First-principles data

* InGa3P3As (space group P3m1): GFN1-xTB (tight binding) (remark: without LO-TO splitting) top zone-centre optical mode 365 1/cm
* TiNb₂Mo (space group F-43m, #216): DFT (LDA) density of states N(E) averaged over approximately EF ± 0.2 eV 1.414 states/eV per atom, ⟨vF⟩ 4.645 10⁵ m/s
* Y₆AlGaN₂ (space group Fm-3m, #225): HISS compression modulus 98 GPa
* BaPbSe₂ (space group R-3m, #166): DFT-r2SCAN cell volume per atom 33.0 Å3/atom
* InGaAlN₃ (space group P3m1, #156): DFT (LDA) cell volume per atom 12.0 Å3/atom
* GeP (space group R3m): HSE06+D3(BJ) (remark: doubtful) calculated minimum vertical band gap 1.758 eV [experiment: GeP (C2/m): band gap = 0.9 eV]
* NaLa₂TaO₆ (space group P2₁/c, #14), (010) plane strained biaxially by -0.8%: SG4 E_strained − E_unstrained 1.047 meV atom⁻¹, average in-plane stress (tensile positive) -1.327 GPa
* Hf₃B₄ (space group Immm, #71): PET-OMAD-S (machine-learned potential) cell volume per atom 11.4 Å3/atom